Calculated properties

BiSbO4 (I41/a) | r2SCAN+D3(BJ) | static dielectric constant: 32.8; vs experimental value: BiSbO4 (C2/c): static permittivity 20.1 (powder, dielectric measurement at 1 MHz)
tetragonal Ga2SiSe (I-42d, No. 122), -0.5% biaxial strain in the (100) plane | r²SCAN | static dielectric constant: 14.2
orthorhombic CsRbAuBi (Ama2, No. 40), on the lattice of CsKAuBi | GGA-PBEsol (remark: doubtful) | static dielectric constant: 13.7
monoclinic CaCdAl8O14 (C2, No. 5) | GGA-PBEsol | static dielectric constant: 19.4